{"formula": "pyrite-type NiS₂", "sg": "Pa-3", "case": "nonmagnetic calculation", "xc": "r2SCAN+rVV10", "calculated energy band gap [eV]": 0.00, "lab value": "NiS2 (pyrite, Pa-3): band gap 0.3 eV"}
{"formula": "Nd₂MgN₂Se", "sg": "P6₃/mmc", "xc": "DFT-r2SCAN", "remark": "4f levels left out", "calculated energy band gap [eV]": 1.75}
{"formula": "ReO3F", "sg": "Cmc21", "xc": "DFT-HSE06", "calculated energy band gap [eV]": 3.58}
{"formula": "delafossite AgCoO₂", "sg": "R-3m", "xc": "DFT-HSE06", "calculated energy band gap [eV]": 2.74}
{"formula": "Rh₂Pb₃", "sg": "P-3m1", "xc": "r2SCAN+rVV10", "calculated energy band gap [eV]": 0.00}
{"formula": "CdTeO4", "sg": "P21/c", "xc": "DFT-HSE06", "calculated energy band gap [eV]": 2.14}
{"formula": "BaBe₃O₄", "sg": "P-62c", "xc": "GW (G0W0 from r2SCAN)", "calculated energy band gap [eV]": 6.74}
{"formula": "D023-ZrGa₃", "xc": "DFT-PBE", "calculated energy band gap [eV]": 0.00}
{"formula": "WReB4", "sg": "P-6m2", "xc": "DFT-r2SCAN", "calculated energy band gap [eV]": 0.00}
{"formula": "corderoite (Hg₃S₂Cl₂)", "xc": "DFT-HSE06", "calculated energy band gap [eV]": 3.14, "lab value": "band gap 2.56 eV (indirect)"}
{"formula": "tetragonal BiOBr", "sg": "P4/nmm", "xc": "DFT-HSE06", "calculated energy band gap [eV]": 3.04, "lab value": "band gap 2.75 eV"}
{"formula": "PdInCl₇", "sg": "C222", "xc": "DFT-HSE06", "calculated energy band gap [eV]": 2.26}
{"formula": "Rb₂RaO₂", "sg": "P-3m1", "xc": "DFT-HSE06", "calculated energy band gap [eV]": 2.40}
{"formula": "Pb₂(BO₃)I", "sg": "P321", "xc": "HSE06+D3", "calculated energy band gap [eV]": 3.87}
{"formula": "Li₂PtO₃", "sg": "C2/m", "xc": "GW (G0W0 from r2SCAN)", "calculated energy band gap [eV]": 4.00, "lab value": "band gap 2.3 eV (UV-visible reflectance)"}
{"formula": "LaNbO2F4", "sg": "P63/m", "xc": "DFT-HSE06", "calculated energy band gap [eV]": 4.39}
{"formula": "Ru₂Os₂B₃", "sg": "R3m", "xc": "DFT-r2SCAN", "calculated energy band gap [eV]": 0.00}
{"formula": "Na2HfCl6", "sg": "P21/c", "xc": "DFT-HSE06", "calculated energy band gap [eV]": 5.49}
{"formula": "Ba(N3)2", "sg": "P21/m", "xc": "DFT-HSE06", "calculated energy band gap [eV]": 5.09}
{"formula": "MgO", "sg": "Fm-3m", "xc": "DFT-r2SCAN", "calculated energy band gap [eV]": 5.68, "lab value": "band gap 7.77 eV (rocksalt, 300 K)"}
{"formula": "PdS₆Cl₂", "sg": "Cmce", "xc": "vdW-DF3-opt2", "calculated energy band gap [eV]": 0.68}
{"formula": "Cs₂ICl", "sg": "I4/mmm", "xc": "DFT-HSE06", "calculated energy band gap [eV]": 5.63}
{"formula": "K₂AgP", "sg": "Cmcm", "xc": "DFT-HSE06", "calculated energy band gap [eV]": 1.83}
{"formula": "BiPO₄", "sg": "I4₁/a", "xc": "DD-r2SCANH with spin-orbit coupling", "calculated energy band gap [eV]": 4.93, "lab value": "BiPO4 (phase not stated): band gap 3.7 eV"}
{"formula": "BaYCuTe₃", "sg": "Cmcm", "xc": "DFT-HSE06", "calculated energy band gap [eV]": 1.16}
{"formula": "Sn₂P₂Se₆", "sg": "P2₁/c", "xc": "r2SCAN+rVV10", "calculated energy band gap [eV]": 1.36, "lab value": "band gap 1.73 eV (single crystal)"}
{"formula": "CsLiMoO₄", "sg": "F-43m", "case": "start: HSE06", "xc": "GW (G0W0 from HSE06)", "calculated energy band gap [eV]": 7.59, "lab value": "optical gap 4.2 eV (single crystal, optical absorption edge)"}
{"formula": "LiZnAlF6", "sg": "Cmmm", "xc": "DFT-r2SCAN", "calculated energy band gap [eV]": 6.42}
{"formula": "LiIn(IO3)4", "sg": "P-1", "xc": "HSE06+D3", "calculated energy band gap [eV]": 4.80, "lab value": "band gap 4.27 eV (optical diffuse reflectance)"}
{"formula": "Na₃LuBr₆", "sg": "C2", "xc": "DFT-HSE06", "calculated energy band gap [eV]": 5.84}
{"formula": "NaCuO₂", "sg": "C2/m", "xc": "DFT-HSE06", "calculated energy band gap [eV]": 2.50}
{"formula": "orthorhombic LaScO₃", "sg": "Pnma", "xc": "DD-r2SCANH with spin-orbit coupling", "calculated energy band gap [eV]": 6.64, "lab value": "band gap 6.0 eV (onset of optical conductivity)"}